DFT results

formula; symmetry; system; theory; calculated largest gap near E_F [eV]; calculated ε(lowest unoccupied) − ε(highest occupied) [eV]; experimental value
ordered In0.75Ga0.25P; No. 160; -; DFT (r2SCAN); 0.891; 0.891; In0.75Ga0.25P (P63mc): band gap 1.6 eV (nanostructure, 10 K, photoluminescence assigned to band-to-band emission)
alpha-cristobalite SiO2; P41212; neutral Si vacancy, 24-atom cell; PBEsol+SOC; 3.777; 0.934; undoped SiO2 (phase not stated): band gap 9.0 eV (300 K)